Computed values

intermetallic NbPt₂ in Immm, #71; optB88-vdW; volume 16.2 Å³ per atom [measured: volume = 15.60 Å³/atom (diffraction)]
Zr2TaRu6Sn3 in Cmmm; PET-OMAD-S (machine-learned potential); formation energy -0.40 eV per atom
RbWF6 in R-3; PET-OMat-S (machine-learned potential) (remark: without LO-TO splitting); highest zone-center phonon frequency 651 cm⁻¹
intermetallic TaNiGa in P6̄m2, #187; MACE-MPA-0 (machine-learned potential) (remark: without LO-TO splitting); highest zone-center phonon frequency 264 cm⁻¹
Ca₂Mg₂AsTe₂Cl in Imm2, #44; PBEsol; formation energy -1.25 eV per atom
lead magnesium tin telluride Pb₂MgSnTe₄ in R3m, #160, +2% (112̄0) biaxial strain; HSE06; computed band gap 0.75 eV
intermetallic V₄WFe in Cmmm, #65; PET-OMat-S (machine-learned potential); shear modulus (Hill average) 77.98 GPa; Young's modulus (Hill average) 207.8 GPa; Poisson's ratio (Hill average) 0.332; longitudinal speed of sound in a polycrystal 5.798 km/s; transverse speed of sound in a polycrystal 2.905 km/s; elastic Debye temperature 409.6 K
ordered MgSn₀.₅Ge₀.₅As₂ in I4̄, #82; PET-MAD-S 1.6 (machine-learned potential); volume 26.3 Å³ per atom
Ruddlesden-Popper Ba₂SnO₄, uniaxial strain ε = -1% along [001]; DD-RSH-CAM; computed smallest direct gap 6.025 eV
scandium zirconium sulfide Sc₂ZrS₄ in Cmmm, #65; r2SCAN; volume 19.8 Å³ per atom
scandium indium carbide Sc₄In₂C in I4/mmm, #139; r2SCAN; density of states within about 0.2 eV of the Fermi level 0.669 states/eV per atom
GaAl₂BP₄ in R3m, #160; HSE06; computed band gap 1.79 eV
K2CdF6 in Fm-3m, on the lattice of Rb2CdF6; r2SCAN; mean distance to the nearest neighbour 2.266 Å; mean distance from the K site to its 12 nearest neighbours 3.035 Å
strontium titanium fluoride SrTiF₅ in C2/c, #15; r2SCAN+D3(BJ); largest spin moment on one atom 0.757 μB
ordered Ge₀.₆₂₅Si₀.₃₇₅ in Pm, #6; LDA (remark: doubtful: it includes the strain energy of another functional's geometry); formation energy 0.03 eV per atom
CdCN2 in R-3m; PBEsol; mean lattice thermal conductivity at 300 K 6.644 W/(m K); mean lattice thermal conductivity at 300 K with a single isotope of each element 6.693 W/(m K); lattice thermal conductivity across the c axis at 300 K 5.709 W/(m K); lattice thermal conductivity along the c axis at 300 K 9.131 W/(m K)
NiPt2Pd in P4/mmm; r2SCAN (remark: without LO-TO splitting); highest zone-center phonon frequency 247 cm⁻¹
LuInSe2 in Amm2; MVS (remark: doubtful); mean electron effective mass 0.14 electron masses
calcium sulfide Ca₆S₅ in C2/m, #12; LDA (remark: doubtful: it includes the strain energy of another functional's geometry); formation energy -2.08 eV per atom
Ca₂HgNSb in P4/mmm, #123; HSE06; lowest optical phonon at the zone centre (negative if imaginary) 33.53 cm⁻¹
tantalum tungsten germanide TaWGe in P4/nmm, #129; PBEsol (remark: doubtful: the cell is unstable against strain in DFT); elastic constant C11 215.5 GPa; elastic constant C12 300.1 GPa; elastic constant C13 145.1 GPa; elastic constant C33 439.5 GPa; elastic constant C44 52.79 GPa
Hf2Si in I4/mcm, -1% uniaxial strain along [110]; HSE06; lowest optical phonon at the zone centre (negative if imaginary) 101.9 cm⁻¹
Sr2Cr3As2O2 in I-4m2, at 4 GPa; MACE-MPA-0 (machine-learned potential); lowest optical phonon at the zone centre (negative if imaginary) -86.56 cm⁻¹
Ca2HgSSe2 in Cmc21; r2SCAN; lowest optical phonon at the zone centre (negative if imaginary) 31.69 cm⁻¹; mean electronic relative permittivity 5.158; long-wavelength refractive index (mean over directions) 2.271
intermetallic WMnNiAl in F4̄3m, #216; MACE-MPA-0 (machine-learned potential); volume 12.8 Å³ per atom
intermetallic MgCeSn in I4/mmm, #139, +1% (100) biaxial strain; PET-OMat-S (machine-learned potential); lowest optical phonon at the zone centre (negative if imaginary) 50.94 cm⁻¹
intermetallic MgTiPd₂ in Fm3̄m, #225; PBEsol; bulk modulus 141 GPa
ordered Ge₀.₅Si₀.₅O₂ in Cc, #9; r2SCAN+D3(BJ); formation energy -2.37 eV per atom
ZrPt₂S₃Se₃ in P3m1, #156; rVV10; bulk modulus 45 GPa
vanadium indium fluoride VInF₃ in Pm3̄m, #221, -1% (111) biaxial strain; PBEsol+DMFT; largest lasting moment of a d shell in the paramagnet 2.951 μB; largest instantaneous moment of a d shell 2.991 μB
lanthanum aluminum silicide La₂AlSi₂ in Immm, #71; LDA; lowest optical phonon at the zone centre (negative if imaginary) 102.6 cm⁻¹
barium strontium manganese oxide Ba₂SrMn₂O₈ in R3̄m, #166; r2SCAN+rVV10; largest spin moment on one atom 1.536 μB